Computed values

At the MACE-MPA-0 (machine-learned potential) level, pyrite PdN₂ shows a volume of 10.8 Å³ per atom. According to DFT (r2SCAN), KNO₂ [P2₁/c, No. 14] has a volume of 17.6 Å³ per atom. Experiment gives KNO2 (Cm) a volume of 18.41 Å³/atom (diffraction). According to DFT (r2SCAN), a neutral strontium antisite on the calcium site (next to 4 Ba and 8 Ca) in Ba₄Sr₄Ca₅ [P-1, No. 2] (periodic cell with 26 atoms) has a mean outward shift of the defect site's first shell of neighbours of 0.045 Å and a largest shift of a host atom of 0.050 Å. According to PET-MAD-S 1.6 (machine-learned potential), ScIrGa (100) [Pnma, No. 62] (film 9.5 angstroms in thickness) has a surface energy of 1.69 J/m². According to hybrid DFT (HSE06), a (110) slab of MgTiZn₂ (approximately 9 Å thick, with Cd on the outermost Mg sites) has a work function of 4.59 eV. According to hybrid DFT (HSE06), Y₅PdAl₄ (110) [P4/mmm, No. 123] (film 10.0 angstroms in thickness) (remark: doubtful: it includes the strain energy of another functional's geometry) has a surface energy of 1.18 J/m². At the DFT-PBEsol level, Ba8Sb3AsH4 [I4mm] shows an energy of formation of -0.92 eV per atom. At the PET-OMAD-S (machine-learned potential) level, Zr₃Ti₅PN₇ [P1, No. 1] (dopants close together) shows an interaction energy of the pair (negative for attraction) of -0.345 eV. At the SOGGA level, NpAsS (100) [P4/nmm, No. 129] (film 9.5 angstroms in thickness) shows a calculated band gap of 0.00 eV. According to r2SCAN+rVV10, the (110) surface of Ir3InAl2 [P4/mmm] (10.5 Å film) (remark: doubtful: it includes the strain energy of another functional's geometry) has a surface energy of 2.28 J/m². According to DFT-PBEsol, a (110) slab of MnAu₂Zn (approximately 9 Å thick, with Pt on the outermost Au sites) has a work function of 4.78 eV. According to DFT (r2SCAN), KNa₂Ga₃Te₆ [C2/m, No. 12] has an energy of formation of -0.56 eV per atom. According to HSE03, BaBiBO₄ (001) [C2/m, No. 12] (film 12.8 angstroms in thickness) has an electron affinity of 1.34 eV. According to DFT-PBEsol, the neutral gallium self-interstitial in SrAuZn₂Ga [I4mm, No. 107] (periodic cell with 25 atoms) has a density of states within about 0.4 eV of the Fermi level of 0.383 states/eV per atom. At the DFT-PBEsol level, η-TiNi₃ (0001) (film 18.5 angstroms in thickness) shows a density of states within about 0.2 eV of the Fermi level of 0.441 states/eV per atom. At the sX-LDA level, InAu₂Sb (11-20) [P-6m2, No. 187] (film 8.6 angstroms in thickness) shows a work function of 4.70 eV. At the PET-OMAD-S (machine-learned potential) level, CsRbTe₃ [Cmc2₁, No. 36] shows a bulk modulus of 16 GPa. At the PET-OMat-S (machine-learned potential) level, a neutral missing palladium atom (site 2 of 5) in MgMnPd₁₄ [P4/mmm, No. 123] (32-atom supercell, referenced to the pure elements) shows a defect formation energy of 0.95 eV. At the DFT (LDA) level, a gold substitutional on nickel (site 1 of 2) in RuPtNi₂Al₄ [P4/mmm, No. 123] (on 1 of 8 sublattice sites) shows a density of states within about 0.4 eV of the Fermi level of 0.393 states/eV per atom. At the DFT-PBEsol level, MgPd₃Au₃ (0001) [P6₃/m, No. 176] (film 9.3 angstroms in thickness) shows a work function of 5.09 eV. According to BEEF-vdW, an iron substitutional on bismuth (7-fold site) in triclinic BiNbO₄ (on 1 of 4 sublattice sites) (remark: doubtful: it includes the strain energy of another functional's geometry) has a substitution energy of 1.48 eV. According to DFT (r2SCAN), Br substituting for O (site 3 of 3) in Ba2WO3F4 [Cc] (1 in 12) has a substitution energy of 5.30 eV. According to hybrid DFT (HSE06), spinel Mg₂VO₄ has a largest spin moment on one atom of 0.815 μB. At the sX-LDA level, monoclinic HfO₂ [P2₁/c, No. 14] shows a calculated band gap of 5.23 eV. When it is measured, the band gap is 6.0 eV (monoclinic, approximate).